Computed values

HSE06+D3(BJ) gives a neutral Zr vacancy in Se4TeZr in C2/m (36-atom simulation cell) (remark: doubtful: the cell, or its vacuum, may be too small for this result) a calculated maximum bandgap in the neighbourhood of the Fermi energy of 0.793 eV and a calculated electronic gap between occupied and empty levels of 0.793 eV.
PBEsol gives substitutional Ca on the Sr site in rock-salt OSr (substituted fraction x = 1/16) a calculated maximum bandgap in the neighbourhood of the Fermi energy of 3.160 eV and a calculated electronic gap between occupied and empty levels of 3.160 eV. Experiment gives undoped OSr (Fm-3m) a band gap of 5.8 eV.
SCAN0 predicts that a neutral Cu vacancy in Cs2Cu3SnF12 in R-3m (36-atom cell) (remark: not the ground state; doubtful: the moment doesn't fit the electron count, so bands are partly filled on this k-mesh) has a calculated maximum bandgap in the neighbourhood of the Fermi energy of 0.648 eV, a calculated electronic gap between occupied and empty levels of 0.000 eV, a net spin magnetisation per cell of 4 μB and a highest spin moment of any atom of 1.019 μB.
HSE06 predicts that substitutional As on the S site (next to 2 S) in NaS3Tl in Cm (substituted fraction x = 1/18) has a calculated maximum bandgap in the neighbourhood of the Fermi energy of 1.205 eV, a calculated electronic gap between occupied and empty levels of 1.205 eV, a net spin magnetisation per cell of 1 μB and a highest spin moment of any atom of 0.262 μB.
HSE06 gives substitutional Ga on the Sn site in Ba3O9Sn2Ti in P-3m1 (substituted fraction x = 1/4) a calculated maximum bandgap in the neighbourhood of the Fermi energy of 4.293 eV and a calculated electronic gap between occupied and empty levels of 0.000 eV.
r2SCAN+D3(BJ) predicts that a neutral F vacancy in FOP in P21 (36-atom simulation cell) has a calculated maximum bandgap in the neighbourhood of the Fermi energy of 1.953 eV and a calculated electronic gap between occupied and empty levels of 1.953 eV.
HSE06@PBE predicts that InAl2BP4 in Cm has a calculated maximum bandgap in the neighbourhood of the Fermi energy of 1.213 eV and a calculated electronic gap between occupied and empty levels of 1.213 eV.
revM06 predicts that substitutional Sr on the Rb site in CdK2P2Rb2 in R-3m (substituted fraction x = 1/8) (remark: doubtful) has a calculated maximum bandgap in the neighbourhood of the Fermi energy of 1.393 eV, a calculated electronic gap between occupied and empty levels of 1.393 eV and a net spin magnetisation per cell of 1 μB.
PBEsol+D3(BJ) predicts that BiCu2K4Sb in Amm2 has a calculated maximum bandgap in the neighbourhood of the Fermi energy of 0.785 eV and a calculated electronic gap between occupied and empty levels of 0.785 eV.
PBEsol+D3 predicts that a neutral Li vacancy in FLi in I4/mmm (biaxial ε_∥ = -1.6% on (001), 32 atoms/cell) has a calculated maximum bandgap in the neighbourhood of the Fermi energy of 9.349 eV and a calculated electronic gap between occupied and empty levels of 0.000 eV. When undoped FLi (Fm-3m) is measured, the band gap is 13.6 eV (direct, at zone centre).
PBEsol gives H substituting for F (site 2 of 3) in SbAuF6 in P-1 (1 in 24) a calculated maximum bandgap in the neighbourhood of the Fermi energy of 1.585 eV and a calculated electronic gap between occupied and empty levels of 1.585 eV.
DD-PBE0+SOC predicts that CsCuZnSe2 in Cmme has a calculated maximum bandgap in the neighbourhood of the Fermi energy of 3.288 eV and a calculated electronic gap between occupied and empty levels of 3.288 eV.
HSE06 predicts that MgSnYb in P31m (remark: 4f levels left out) has a calculated maximum bandgap in the neighbourhood of the Fermi energy of 0.202 eV and a calculated electronic gap between occupied and empty levels of 0.202 eV.
DD-r2SCANH predicts that the neutral Sn self-interstitial in ordered Sn0.25Ge0.5Si0.25Se2 in P-4 (48-atom simulation cell) has a calculated maximum bandgap in the neighbourhood of the Fermi energy of 2.358 eV and a calculated electronic gap between occupied and empty levels of 2.358 eV.
HSEsol predicts that neutral Sb on the S site (next to 1 Cu and 1 S) in Ba3Cu2Rb2S10Sb2 in C2/m (38-atom simulation cell) (remark: doubtful) has a calculated maximum bandgap in the neighbourhood of the Fermi energy of 0.759 eV.
HSE06 gives substitutional Y on the Sc site (site 2 of 3) in N8Sc6SnZn in P-42m (substituted fraction x = 1/12) a calculated maximum bandgap in the neighbourhood of the Fermi energy of 2.618 eV and a calculated electronic gap between occupied and empty levels of 2.618 eV.
DD-r2SCANH gives substitutional S on the O site (5-fold site) in palmierite-type Ba3Nb2O8 (with 3.12% sulfur) a calculated maximum bandgap in the neighbourhood of the Fermi energy of 6.589 eV and a calculated electronic gap between occupied and empty levels of 6.589 eV.
HSE06 gives ordered Mg0.25Cd0.5Zn0.25Se in Pm a calculated maximum bandgap in the neighbourhood of the Fermi energy of 2.060 eV and a calculated electronic gap between occupied and empty levels of 2.060 eV.
DD-PBE0 gives Cd5S5SeZn in Cm a calculated maximum bandgap in the neighbourhood of the Fermi energy of 2.252 eV and a calculated electronic gap between occupied and empty levels of 2.252 eV.
r2SCAN+SOC gives substitutional Se on the As site in ordered In0.8Al0.2P0.6As0.4 in Cm (substituted fraction x = 1/6) a calculated maximum bandgap in the neighbourhood of the Fermi energy of 0.826 eV and a calculated electronic gap between occupied and empty levels of 0.000 eV.
HSE06 gives O6OsRuSr in P312 (remark: doubtful) a calculated maximum bandgap in the neighbourhood of the Fermi energy of 1.405 eV, a calculated electronic gap between occupied and empty levels of 1.405 eV and a highest spin moment of any atom of 1.515 μB.
PBEsol predicts that substitutional Fe on the Mn site in tetragonal perovskite F3KMn in I4/mcm (substituted fraction x = 1/8) has a calculated maximum bandgap in the neighbourhood of the Fermi energy of 1.360 eV and a calculated electronic gap between occupied and empty levels of 0.000 eV.
HSE06 gives Cl6Cs2Sn in P-3m1 a calculated maximum bandgap in the neighbourhood of the Fermi energy of 4.139 eV and a calculated electronic gap between occupied and empty levels of 4.139 eV. Experimentally, Cl6Cs2Sn (Fm-3m) has an optical gap of 4.39 eV (powder, UV-vis absorption edge).
PBEsol predicts that a neutral N vacancy (next to 2 Al) in Al2InN3 in Imm2 (54-atom simulation cell) has a calculated maximum bandgap in the neighbourhood of the Fermi energy of 1.771 eV and a calculated electronic gap between occupied and empty levels of 0.000 eV.